## EuNb8O14 (space group Pbam)
r2SCAN results
volume per atom: 12.3 Å3/atom

## C12H22CoN4O6 (space group P-1)
r²SCAN+rVV10 results
volume per atom: 8.3 Å3/atom
lab value: volume = 8.88 Å³/atom (100 K, diffraction)

## La3Cu3Zn (space group Cmcm)
r2SCAN results
volume per atom: 22.6 Å3/atom

## ordered LaIn<sub>1.5</sub>Al<sub>0.5</sub> (space group #69)
r2SCAN results
volume per atom: 27.4 Å3/atom